formula; space group; case; functional; remark; result; measured
Si3Sn; No. 115; -; r2SCAN; -; "elastic constant C33 133.2 GPa; elastic constant C44 62.46 GPa; Poisson's ratio (Hill average) 0.230; Vickers hardness (empirical estimate) 7.832 GPa; longitudinal speed of sound in a polycrystal 6.419 km/s; transverse speed of sound in a polycrystal 3.801 km/s"; -
ZnCdMgO3; No. 156; -; PBEsol; -; "elastic constant C33 221.1 GPa; elastic constant C44 20.65 GPa; Poisson's ratio (Hill average) 0.388; longitudinal speed of sound in a polycrystal 5.491 km/s; transverse speed of sound in a polycrystal 2.352 km/s; elastic Debye temperature 334.6 K"; -
GaScO3; No. 161; -; r2SCAN; -; "elastic constant C33 267.1 GPa; elastic constant C44 79.21 GPa"; -
ZnMgAsI; No. 156; -; PBE+D3(BJ); -; "elastic constant C33 33.55 GPa; elastic constant C44 3.22 GPa; Poisson's ratio (Hill average) 0.323"; -
Mg2HgSeTe2; No. 119; cell parameters taken from HgCd2SeTe2; PBE; -; "elastic constant C33 38.61 GPa; elastic constant C44 18.62 GPa; Poisson's ratio (Hill average) 0.295; longitudinal speed of sound in a polycrystal 3.192 km/s; transverse speed of sound in a polycrystal 1.721 km/s; elastic Debye temperature 176.2 K"; -
LaOCl; No. 129; -; PBEsol; -; "elastic constant C33 101.8 GPa; elastic constant C44 32.84 GPa; Poisson's ratio (Hill average) 0.293; longitudinal speed of sound in a polycrystal 4.844 km/s; transverse speed of sound in a polycrystal 2.619 km/s; elastic Debye temperature 326.8 K"; -
1T-SnS2; -; -; PBE+D3(BJ); -; "elastic constant C33 30.38 GPa; elastic constant C44 11.23 GPa; Poisson's ratio (Hill average) 0.233"; C33 = 39 GPa (2H (also labelled 1T), trigonal berndtite, single crystal, 295 K, rho*v_L^2 from time-domain Brillouin scattering velocity)
NbWTe4; P-6m2; -; vdW-DF; -; "elastic constant C33 32.98 GPa; elastic constant C44 10.42 GPa"; -
AlIn2N3; No. 119; cell parameters taken from Ga2AlN3; PBE; -; "elastic constant C33 335.2 GPa; elastic constant C44 43.25 GPa"; -
Al4TeSe2S; No. 156; cell parameters taken from Ga4TeSe2S; r2SCAN+D3(BJ); -; "elastic constant C33 46.90 GPa; elastic constant C44 11.86 GPa; Poisson's ratio (Hill average) 0.253"; -
TiNaAs; No. 129; -; r2SCAN; -; "elastic constant C33 72.46 GPa; elastic constant C44 20.66 GPa; Poisson's ratio (Hill average) 0.288; longitudinal speed of sound in a polycrystal 4.601 km/s; transverse speed of sound in a polycrystal 2.511 km/s; elastic Debye temperature 302.3 K"; -
GaAlP2; No. 156; -; PBEsol; -; "elastic constant C33 180.5 GPa; elastic constant C44 38.47 GPa"; -
La2O3; No. 164; cell parameters taken from Y2O3; PBEsol; -; "elastic constant C33 236.2 GPa; elastic constant C44 106.2 GPa; Poisson's ratio (Hill average) 0.382; longitudinal speed of sound in a polycrystal 6.460 km/s; transverse speed of sound in a polycrystal 2.828 km/s; elastic Debye temperature 401.8 K"; -
CdZnSe2; I-42d; -; PBE; -; "elastic constant C33 65.29 GPa; elastic constant C44 28.17 GPa; Poisson's ratio (Hill average) 0.324; longitudinal speed of sound in a polycrystal 3.847 km/s; transverse speed of sound in a polycrystal 1.962 km/s; elastic Debye temperature 219.5 K"; -
MgCdSSe; No. 160; -; LDA; -; "elastic constant C33 91.44 GPa; elastic constant C44 14.75 GPa"; -
W2S3Se; No. 156; -; GFN1-xTB (tight binding); -; "elastic constant C33 83.98 GPa; elastic constant C44 14.01 GPa; Poisson's ratio (Hill average) 0.241"; -
Sn3BrI5; P3m1; on the lattice of Ge3BrI5; rVV10; -; "elastic constant C33 55.19 GPa; elastic constant C44 15.10 GPa; Poisson's ratio (Hill average) 0.358"; -
langasite-type Sr3Ga3Si2TaO14; -; -; r2SCAN; -; "elastic constant C33 201.6 GPa; elastic constant C44 55.37 GPa; Poisson's ratio (Hill average) 0.293; longitudinal speed of sound in a polycrystal 5.824 km/s; transverse speed of sound in a polycrystal 3.151 km/s; elastic Debye temperature 443.1 K"; -
wurtzite ZnSe; No. 186; -; PBE+D3(BJ); -; "elastic constant C33 116.2 GPa; elastic constant C44 23.09 GPa; Poisson's ratio (Hill average) 0.324; longitudinal speed of sound in a polycrystal 4.334 km/s; transverse speed of sound in a polycrystal 2.211 km/s; elastic Debye temperature 258.2 K"; "ZnSe (F-43m): longitudinal speed of sound = 4.37 km/s, transverse speed of sound = 2.46 km/s, Debye temperature = 273 K; ZnSe (zinc blende, F-43m): Poisson's ratio = 0.28"
Ba2HfNbO6; P4/mmm; -; PBE; -; "elastic constant C33 296.5 GPa; elastic constant C44 87.22 GPa"; -
ThB2C; R-3m; -; PBEsol; -; "elastic constant C33 346.3 GPa; elastic constant C44 94.44 GPa; Poisson's ratio (Hill average) 0.224; longitudinal speed of sound in a polycrystal 6.319 km/s; transverse speed of sound in a polycrystal 3.768 km/s; elastic Debye temperature 541.0 K"; -
Ti2Si; No. 166; -; rev-vdW-DF2; -; "elastic constant C33 158.7 GPa; elastic constant C44 85.61 GPa"; -
TiZrMg2O6; No. 123; -; PBEsol; -; "elastic constant C33 346.9 GPa; elastic constant C44 54.17 GPa"; -
MnCa3O4; No. 123; -; PBEsol; not the ground state; "elastic constant C33 235.6 GPa; elastic constant C44 76.06 GPa; largest spin moment on one atom 4.115 μB; Poisson's ratio (Hill average) 0.241; longitudinal speed of sound in a polycrystal 7.612 km/s; transverse speed of sound in a polycrystal 4.447 km/s"; -